Simulation summary

At the RPBE level, WMoIr₃Al₇ in P312, No. 149 shows an electronic DOS in a window of about ±0.4 eV centered on the Fermi energy of 0.628 states/eV per atom.
At the PBE0@PBE level, CaMgPCl in R3m, No. 160 shows a computed lowest direct band-gap energy E_dir of 3.353 eV.
At the SCAN level, PtNiAl₂ in P2₁, No. 4 (under biaxial strain of +0.8% in the (010) plane) shows a strain energy Es of 1.814 meV/atom and an avg. in-plane stress (+ = tension) of 2.754 GPa.
At the SevenNet-l3i5 (machine-learned potential) level, Au₂AsPO₈ in C2, No. 5 shows an atomic volume of 15.9 Å³/atom.
At the r2SCAN level, CoAgAl2 in P4/mmm (+2% uniaxial strain along [001]) shows a lowest zone-center optical phonon frequency (negative if imaginary) of 85.87 cm^-1.
According to HSE06, Te2SO9 in Cmmm has a computed VBM–CBM gap of 0.00 eV.
According to PET-OMat-S (machine-learned potential), CrW3CN3 in P3m1 has a lowest zone-center optical phonon frequency (negative if imaginary) of 70.26 cm^-1.
At the r2SCAN level, K₃Sb₂Cl₉ in P321, No. 150 (under biaxial strain of -1.5% in the (0001) plane) shows a directionally averaged hole effective mass (harmonic mean) of 0.841 m_e, a strain energy Es of 1.019 meV/atom and an avg. in-plane stress (+ = tension) of -0.217 GPa.
At the PBE+D3(BJ) level, VSSe in P-3m1, No. 164 shows a net magnetization of 0.28 μB/atom.
At the LDA level, PbSiAs₂ in R3m, No. 160 shows a heat of formation of 0.15 eV atom⁻¹.
According to rVV10, ScGe₂SbSe₅ in P3m1, No. 156 has a heat of formation of -0.64 eV atom⁻¹.
According to PBEsol, CaBe2Ge2-type SrPt₂As₂ (under biaxial strain of -1.5% in the (001) plane) has a unit cell dimension a of 4.366 Å, a unit-cell parameter c of 10.16 Å, a ρ of 10.77 g/cm³, a mean NN distance of 2.666 Å, a shortest As–neighbor distance in the first coordination shell of 2.467 Å and a largest As–ligand distance in the first coordination shell of 2.567 Å.
According to PBE, orthorhombic Ba2SiO4 in Pnma (at 1.5 GPa) (remark: doubtful) has a directionally averaged hole effective mass (harmonic mean) of 2.886 m_e.
According to HSE06, Ba₂ZrSnO₆ in Fm-3m, No. 225 has a computed VBM–CBM gap of 5.83 eV. In experiments on BaZr0.5Sn0.5O3 (alloy, Pm-3m), the band gap is 4.2 eV (UV-vis diffuse reflectance at room temperature).
At the LDA level, AlB2N3 in Cm (+1.2% biaxial strain in the (001) plane) shows a computed lowest direct band-gap energy E_dir of 3.244 eV.
At the MACE-MPA-0 (machine-learned potential) level, Fe3PtNi4 in P4/mmm shows a B0 of 202 GPa.
At the PBEsol level, NbTi₃Si₃Ge in Pm, No. 6 shows a heat of formation of -0.54 eV atom⁻¹.
At the LDA level, Al₂AsN in P4/mmm, No. 123 (uniaxially strained by -3% along [100]) shows an electronic DOS in a window of about ±0.2 eV centered on the Fermi energy of 0.145 states/eV per atom, a strain energy Es of 7.111 meV/atom, a σ (uniaxial, tension positive) of -6.441 GPa and a Fermi velocity averaged over the Fermi surface of 4.914 10⁵ m/s.
According to PBE, ordered Ga₀.₇₅Al₀.₂₅Sb in R3m, No. 160 (uniaxially strained by -2% along [0001]) has a unit cell dimension a of 4.422 Å, a unit-cell parameter c of 42.12 Å, a ρ of 5.052 g/cm³, a mean NN distance of 2.665 Å, a shortest Al–neighbor distance in the first coordination shell of 2.671 Å and a largest Al–ligand distance in the first coordination shell of 2.689 Å.
At the PET-MAD-S 1.6+D3(BJ) (machine-learned potential) level, TiSnSe₄ in P3m1, No. 156 (under biaxial strain of -1% in the (0001) plane) shows an atomic volume of 23.9 Å³/atom.
According to PET-OMat-S (machine-learned potential), Pb3Bi2 in P-3m1 (remark: doubtful: it relaxed to a cell whose proportions differ from the given one's by over 8%) has an atomic volume of 36.1 Å³/atom.
According to PBE, KScHf₂O₆ in P4/mmm, No. 123 (in the unit cell of KScTi₂O₆) has a computed lowest direct band-gap energy E_dir of 2.057 eV.
According to PBEsol, CaCd₂P₂ in P-3m1, No. 164 (under 6 GPa) (remark: without LO-TO splitting) has a highest phonon wavenumber at q = 0 (without LO–TO splitting) of 286 cm^-1.
According to PBE, W₃Mn in R-3m, No. 166 has an electronic DOS in a window of about ±0.2 eV centered on the Fermi energy of 0.806 states/eV per atom, a Fermi velocity averaged over the Fermi surface of 4.352 10⁵ m/s, a spin polarisation of the electronic states near the Fermi level of 41.84 % and a maximum local spin moment of 1.693 μ_B.
According to r2SCAN+rVV10, Mg7CdO8 in P2/m (on the lattice of Mg7ZnO8) has a computed lowest direct band-gap energy E_dir of 3.927 eV.
According to PBE, HfFe₆Ga₆ in Immm, No. 71 has a maximum local spin moment of 1.900 μ_B.
According to PET-OMAD-S (machine-learned potential), klockmannite CuSe in P63/mmc (at 6 GPa) has an atomic volume of 18.1 Å³/atom. Experimentally, CuSe (P63/mmc) at ambient pressure has a volume of 19.31 Å³/atom (diffraction).
At the PW91 level, cubic perovskite cesium lead fluoride shows a computed lowest direct band-gap energy E_dir of 2.967 eV.
According to MACE-MPA-0 (machine-learned potential), KSrNb₂O₆ in P4/mmm, No. 123 has a Voigt–Reuss–Hill shear modulus of 84.70 GPa, an aggregate Young's modulus Y (VRH) of 216.4 GPa, a Poisson's ratio (Hill) of 0.278, a polycrystalline longitudinal sound velocity of 7.393 km s⁻¹, a shear sound speed (polycrystalline) of 4.103 km s⁻¹ and an elastic Debye temperature θD of 571.7 K.
At the PBEsol level, D022 Pd₃Ta in I4/mmm, No. 139 shows a computed VBM–CBM gap of 0.00 eV.
According to PBE, CuAu-I Al₀.₅Ga₀.₅As has a unit cell dimension a of 4.062 Å, a unit-cell parameter c of 5.732 Å, a ρ of 4.328 g/cm³, a mean NN distance of 2.483 Å, a shortest Ga–neighbor distance in the first coordination shell of 2.491 Å and a largest Ga–ligand distance in the first coordination shell of 2.491 Å.
At the HSE06 level, rock-salt calcium sulfide shows a computed VBM–CBM gap of 3.61 eV. As measured, it has a band gap of 4.4 eV (indirect).